Computed values

Within revPBE+D3, Rb3Ti3O20P5 (#29) is found to have a calculated least direct gap of 2.75 eV. Experimentally, it has a band gap of 3.54 eV (orthorhombic, UV-Vis diffuse reflectance).
Within r2SCAN+D3, monoclinic CuF2 is found to have a calculated least direct gap of 1.53 eV.
Pb2VO2(SeO3)2Cl (P21) was studied in r2SCAN+D4, where its calculated least direct gap equals 1.65 eV.
In3Ru (#136) (on the r2SCAN structure) was studied in HISS, where its calculated least direct gap equals 1.14 eV.
chalcopyrite AlAgSe2 (#122) (on the r2SCAN structure) was studied in PBE0, where its calculated least direct gap equals 2.95 eV. Experiment gives it a band gap of 2.55 eV (chalcopyrite).
Within mTASK, InO3H3 (#148) (on the r2SCAN structure) is found to have a calculated least direct gap of 5.27 eV. Experimentally, InO3H3 (Im-3) has a band gap of 5.17 eV.
Within HSE06+D3, CdNa2Ge2S6 (#9) is found to have a calculated least direct gap of 3.52 eV.
Within HSEsol, CaCuP2O7 (P21/c) is found to have a calculated least direct gap of 4.22 eV.
monoclinic GaTe was studied in B3LYP (remark: it relaxed far from the starting structure), where its calculated least direct gap equals 2.42 eV. When it is measured, the band gap is 1.67 eV (optical absorption and photoluminescence).
high-temperature Ru2Ge3 (on the r2SCAN structure) was studied in PBE0, where its calculated least direct gap equals 1.41 eV. Experimentally, it has a band gap of 0.34 eV (tetragonal (high-temperature), high-temperature phase, from resistivity, resistivity vs temperature).
Within r2SCAN+D3, InCsCl3 (#87) is found to have a calculated least direct gap of 2.27 eV. In experiments on InCsCl3 (I4/m), the optical gap is 3.0 eV (charge-ordered distorted double perovskite, 300 K, optical absorbance).
tetragonal LaOCl (P4/nmm) was studied in LDA, where its calculated least direct gap equals 3.80 eV.